DFT results

| crystal | space group | system | experimental value | method | calculated smallest direct gap [eV] |
|---|---|---|---|---|---|
| SnPtSSe3 | Pm, no. 6 | - | - | r2SCAN+rVV10 | 0.673 |
| chalcopyrite copper gallium ditelluride | - | +1.6% biaxial strain in the (001) plane, other dimensions held | unstrained CuGaTe2 (chalcopyrite, I-42d): band gap = 1.23 eV | r2SCAN+D3(BJ)-ATM | 0.627 |
| Ruddlesden-Popper Sr2ZrO4 | - | - | - | HSE06@PBE | 5.318 |
| SiGe | I-4m2 | -2.4% biaxial strain in the (001) plane, other dimensions held | - | GLLB-SC | 0.871 |
| ScLaBiAlO6 | R3, no. 146 | on the lattice of ScLaBiFeO6 | - | BLYP | 2.984 |
| GeSi3 | P3m1, no. 156 | - | - | TPSS | 0.799 |
| Al3GaAs4 | P-43m, no. 215 | -2.25% biaxial strain in the (111) plane, other dimensions held | unstrained Ga0.25Al0.75As (alloy, F-43m): smallest direct gap = 2.42 eV (300 K, Schottky barrier photoresponse) | HSE06 | 1.956 |
| WMo3S8 | - | free-standing 2D crystal, +4.5% uniaxial strain along a shortest lattice vector | - | PBE | 1.500 |
| cubic silver tantalate | - | -3% biaxial strain in the (001) plane | - | HSE06@PBE | 3.959 |
| lead metastannate (PbSnO3) | Amm2, no. 38 | - | PbSnO3 (Fd-3m): band gap = 2.8 eV (powder, UV-vis diffuse reflectance) | HSE06 | 3.608 |
| Rb2Ca2AsSb | P4mm | - | - | PBEsol+D3(BJ) | 1.657 |
| Zr2Rh2BiSb | R3m, no. 160 | +1.5% uniaxial strain along [0001] | - | HSE06@PBE | 1.922 |